crystal; space group; case; method; remark; mean atomic volume [Å³ per atom]; experiment
AlYSi; No. 189; -; PBEsol; -; 19; AlYSi (Cmcm): volume = 19.57 Å³/atom (diffraction)
Rb2CuAuC4; Pmmm; -; HSE06; -; 27; -
RuZr2Si2; No. 127; -; PET-OMat-S (machine-learned potential); -; 17; -
V4GaC2As; P-6m2; -; optB88-vdW; -; 12; -
anatase TiO2; I41/amd; -; GFN1-xTB (tight binding); -; 10; volume = 12.01 Å³/atom (diffraction)
In2Zn2ScLu3; No. 107; -; HSE06; -; 23; -
Zr2HfSc; No. 123; -; HISS+SOC; -; 24; -
ZrS3; P21/m; -2.4% biaxial strain in the (001) plane; LDA; -; 19; -
tetragonal NbYO4; No. 88; -; PBEsol; -; 12; NbYO4 (C2/c): volume = 12.22 Å³/atom (diffraction)
Cu4PdHf; No. 216; -; HSE06; -; 14; -
InGa2AlN2Sb2; Pm; -; HISS; -; 20; -
InAgPdCo; No. 47; -; HSE06; -; 17; -
PtPdMg2Sr2Si4; No. 21; under biaxial strain of +1.5% in the (100) plane; rVV10; -; 20; -
NbV3Au2; P-1; -; PBEsol; -; 15; -
AgNi2Au2Sn; Imm2; -; PBEsol; -; 16; -
NbYS4; No. 13; -; HSE06; -; 22; -
B5N4As; No. 119; -; GFN1-xTB (tight binding); -; 7; -
SrBaGe4As4; No. 10; -; optB88-vdW; -; 27; -
MgHg4S4Se; No. 160; -; PBEsol+D3(BJ); -; 25; -
Ru2YGe2; No. 139; -; LDA; -; 17; volume = 17.56 Å³/atom (diffraction)
Zn2SnSe4; I-4; at 6 GPa; OFR2; -; 22; -
InC3O6H3; R3m; -; vdW-DF-cx; -; 9; -
BiBaCs; No. 129; -; optB88-vdW; -; 56; -
SrNa2I4; No. 12; -; PET-OMat-S+D3(BJ) (machine-learned potential); -; 38; -
In2NaCl3; No. 12; -; rev-vdW-DF2; -; 29; -
GaIrFeHf; No. 216; -; HISS; -; 14; -
B2PBi; No. 160; -; AM05; -; 16; -
Sn2PtS3Se3; P3m1; +2.4% uniaxial strain along [0001]; LDA; doubtful: it relaxed to a cell whose proportions differ from the given one's by over 8%; 22; -
InGa3AsBi3; Amm2; -0.5% biaxial strain in the (001) plane; LDA; -; 30; -
Ag2MgSiS4; No. 31; -; r2SCAN; -; 22; -
Al4PAsSb2; No. 156; -; HSE06; -; 25; -
NbTi3C4; No. 166; -; SevenNet-0 (machine-learned potential); -; 11; -